Calculated properties

We ran r2SCAN on Te replacing Cl (Te(Cl)) in tetragonal Br5ClCs2Ta [I4mm] (1 out of 4) and found that its density of states N(E) averaged over approximately E_F ± 0.4 eV is 0.705 states/eV per atom.

When a neutral Y vacancy (V(Y)) (site 1 of 2) in tetragonal CaSi8Y3 [P-4m2] (24 atoms per supercell, pure elements as reference) is calculated with PBEsol (remark: doubtful), the ΔE_f is 2.93 eV.

When the monoclinic Te4Ti3(110) surface [C2/m] (slab thickness = 3.6 Å) is calculated with r2SCAN+SOC (remark: doubtful: it includes the strain energy of another functional's geometry), the surface energy per unit area is 0.63 J m⁻².

We ran r2SCAN+D3(BJ)+SOC on the tetragonal Ag5Au(110) surface [P4/mmm] (slab thickness = 8.1 Å) and found that its calculated band gap E_g is 0.00 eV.

We ran PBEsol on a neutral W vacancy (V(W)) (site 2 of 2) in orthorhombic N5Ta3W2 [Amm2] (50 atoms per supercell, pure elements as reference) and found that its ΔE_f is -1.47 eV.

We ran HSE06 on MgRh6SiAs3 [P-6m2] and found that its incompressibility is 210 GPa.

We ran r2SCAN on the tetragonal GaNi4Pt4(110) surface [I4/mmm] (slab thickness = 11.1 Å) (remark: doubtful) and found that its surface energy per unit area is 2.04 J m⁻².

We ran BEEF-vdW on neutral Pd on the Sn site (Pd(Sn)) in tetragonal GePd5Sn [P4/mmm] (28 atoms per supercell, pure elements as reference) (remark: doubtful: it includes the strain energy of another functional's geometry) and found that its ΔE_f is 1.64 eV.

When a neutral H vacancy (1-fold site) in Rb3MnH5 [I4/mcm] (36-atom cell) is calculated with LDA (remark: not the ground state), the net magnetic moment of the simulation cell (spin only) is 19 Bohr magnetons and the maximum local spin moment is 4.627 Bohr magnetons.

We ran PBEsol on the (100) surface of In5P2As3 [I-4m2] (6.4 Å film) and found that its calculated smallest direct gap is 0.935 eV. In the lab, In5P2As3 (alloy, F-43m) shows a band gap of 0.79 eV (film, 77 K, photoluminescence).

We ran PBEsol on a neutral Sb vacancy (V(Sb)) (next to 1 Al, 2 Ga and 1 In) in orthorhombic ordered In0.25Ga0.5Al0.25Sb [Amm2] (32 atoms per supercell, pure elements as reference) and found that its ΔE_f is 2.24 eV.

When monoclinic Ir2Se5TeV [Cm] is calculated with PBEsol, the enthalpy of formation is -0.38 eV per atom.

We ran AM05 on Pd7WAl16 [P4/mmm] (far pair) and found that its density of states N(E) averaged over approximately E_F ± 0.4 eV is 0.406 states/eV per atom.

We ran HSE06 on LaYSbO2 [I4mm] and found that its density of states N(E) averaged over approximately E_F ± 0.2 eV is 0.133 states/eV per atom.

We ran PBEsol on the orthorhombic Mg6Pd5Sn(010) surface [Immm] (slab thickness = 10.0 Å) and found that its work function is 3.34 eV.

We ran r2SCAN+D3(BJ)-ATM on hexagonal AlAuSc [P-62c] and found that its enthalpy of formation is -0.84 eV per atom.